First-principles data

r2SCANh predicts that Nb2LiO5 (P-1) has an atomic volume of 11.4 Å^3/atom.
rev-vdW-DF2 gives TaTe3 (Cmcm) an atomic volume of 26.6 Å^3/atom.
DFT-r2SCAN gives stannite Cu2ZnGeSe4 (I-42m) an atomic volume of 21.8 Å^3/atom. In experiments on it, the volume is 21.73 Å³/atom (diffraction).
r2SCAN+D4 predicts that ZrLiAs (P4/nmm) has an atomic volume of 16.9 Å^3/atom.
r2SCAN+U gives KNi3P3O11 (P21/c) an atomic volume of 11.2 Å^3/atom. When it is measured, the volume is 11.23 Å³/atom (296 K, diffraction).
r2SCAN0 predicts that Li2PdF6 (P42/mnm) has an atomic volume of 10.4 Å^3/atom. When Li2PdF6 (P21/c) is measured, the volume is 10.73 Å³/atom (diffraction).
DFT-r2SCAN gives bridgmanite (MgSiO3) (Pnma) an atomic volume of 8.1 Å^3/atom. In the lab, MgSiO3 (Pnma) shows a volume of 8.13 Å³/atom (diffraction).
r2SCAN+D4 predicts that HfS2Br2 (C2/m) has an atomic volume of 26.4 Å^3/atom.
DFT-r2SCAN gives ZnNi3Ce2Si4 (P-4m2) an atomic volume of 15.9 Å^3/atom.
DFT-r2SCAN gives HgAg3 (P63/mmc) an atomic volume of 18.3 Å^3/atom.
DFT-HSE06 predicts that TaAcO4 (Cmc21) has an atomic volume of 14.2 Å^3/atom.
DFT-PBEsol gives hexagonal WSi2 (P6222) an atomic volume of 13.3 Å^3/atom. As measured, WSi2 (I4/mmm) has a volume of 13.48 Å³/atom (diffraction).
DFT-r2SCAN predicts that YEuSi4N7 (P63mc) has an atomic volume of 11.8 Å^3/atom.
r2SCAN+rVV10 gives MnBa2Se3 (Pnma) an atomic volume of 30.0 Å^3/atom. Measurements on MnBa2Se3 (Pnma) find a volume of 30.18 Å³/atom (diffraction).
r2SCAN+rVV10 predicts that Mo2ZrO8 (Pmn21) has an atomic volume of 17.9 Å^3/atom. In the lab, it shows a volume of 17.87 Å³/atom (diffraction).
DFT-r2SCAN gives Ni4Ti3Mg (R-3m) an atomic volume of 13.5 Å^3/atom.
r2SCANh gives Ti2Si2O7 (C2/m) (spin-restricted) an atomic volume of 10.9 Å^3/atom.
DFT-r2SCAN predicts that Ba5Al6O14 (Cmc21) has an atomic volume of 15.3 Å^3/atom.
r2SCAN+rVV10 gives Cu2CdSiTe2Se2 (C2) an atomic volume of 24.7 Å^3/atom.
DFT-r2SCAN predicts that ThBaN2 (P63/mmc) has an atomic volume of 19.6 Å^3/atom.
r2SCAN+rVV10 predicts that Ni2Se3 (P-31c) has an atomic volume of 17.2 Å^3/atom.
r2SCAN+U predicts that CoNdCaO4 (I4mm) has an atomic volume of 11.8 Å^3/atom.
DFT-r2SCAN predicts that orthorhombic ZnSiN2 (Pna21) has an atomic volume of 10.3 Å^3/atom.
r2SCAN+D4 gives MoO3-II an atomic volume of 12.6 Å^3/atom. Experiment gives MoO3 (Pnma) a volume of 12.69 Å³/atom (diffraction).
DFT-r2SCAN predicts that Fe6BC (Pmc21) has an atomic volume of 9.7 Å^3/atom.
HSEsol predicts that Ga2AlAsSe3 (P1) has an atomic volume of 23.4 Å^3/atom.
r2SCAN+D3 gives Rb2Te2 (P-62m) an atomic volume of 46.8 Å^3/atom.
r2SCAN+U predicts that Mn2CuO6 (P-31m) has an atomic volume of 9.4 Å^3/atom.
DFT-r2SCAN predicts that GdAu (Cmcm) has an atomic volume of 24.5 Å^3/atom. In experiments on GdAu (Pm-3m), the volume is 23.19 Å³/atom (diffraction).
r2SCAN+U predicts that Ruddlesden-Popper Cr2Sr3O7 has an atomic volume of 12.3 Å^3/atom.
DFT-r2SCAN gives Mg3Mn2Co7 (R-3m) an atomic volume of 13.6 Å^3/atom.
DFT-r2SCAN gives L10 PdMn an atomic volume of 14.7 Å^3/atom. As measured, it has a volume of 14.84 Å³/atom (diffraction).